DFT results

fcc platinum / MACE-MPA-0 (machine-learned potential) / longitudinal sound speed in the polycrystalline material: 3.914 km/s / aggregate shear-wave velocity VS: 1.544 km/s / θD from elastic constants: 207.9 K [expt.: longitudinal speed of sound 3.96 km/s (298 K), transverse speed of sound 1730 m/s (293 K), Debye temperature 240 K (low-temperature value)]
Pb2HfZrO6 (space group P4/mmm), at 3 GPa / GGA-PBEsol / computed energy gap: 2.37 eV
cubic perovskite potassium metaniobate, uniaxial [111] strain of -2.4%, laterally clamped / MACE-MPA-0 (machine-learned potential) / elastic strain energy: 6.718 meV atom⁻¹ / uniaxial stress (+ tensile, − compressive): -6.816 GPa
half-Heusler MnPdSb (space group F-43m) / GGA-PBEsol / mean atomic volume: 19.1 Å³/atom [expt.: volume 20.16 Å³/atom (diffraction)]
hexagonal diamond (carbon) / GGA-PBE / computed energy gap: 3.29 eV [expt.: C (phase not stated): band gap 5.2 eV]
δ-vanadium(III) nitride / PET-OMat-S (machine-learned potential) / compression modulus: 283 GPa [expt.: VN (B1, Fm-3m): bulk modulus 268 GPa (film on MgO substrate)]
β-Ga2O3 (space group C2/m), +3% biaxial strain in the (001) plane / MACE-MPA-0+D3(BJ) (machine-learned potential) / mean atomic volume: 11.2 Å³/atom [expt.: unstrained Ga2O3 (C2/m): volume 10.44 Å³/atom (273 K, diffraction)]
BeGeP₂ (space group I4̄2d), -3% [001] uniaxial strain / GGA-PBEsol / computed lowest direct bandgap: 0.754 eV
In₂AlP₃ (space group P3m1), in the unit cell of In₂AlAs₃ / GGA-PBE / isotropic shear modulus μ (Hill approximation): 32.07 GPa / Hill-averaged Young's modulus: 74.77 GPa / elastic modulus C11: 83.55 GPa / elastic modulus C12: 16.72 GPa / elastic modulus C13: 10.82 GPa
HfSnTe₄ (space group I4̄), +1.2% biaxial strain parallel to (001) / CHGNet 0.3.0 (machine-learned potential) / mean atomic volume: 41.9 Å³/atom
Al2PAs (space group Ima2) / PET-MAD-S 1.6 (machine-learned potential) / ΔHf: -0.67 eV atom⁻¹
WNi₂Al (space group Fm3̄m), in the unit cell of WRu₂Al / GGA-PBEsol / computed energy gap: 0.00 eV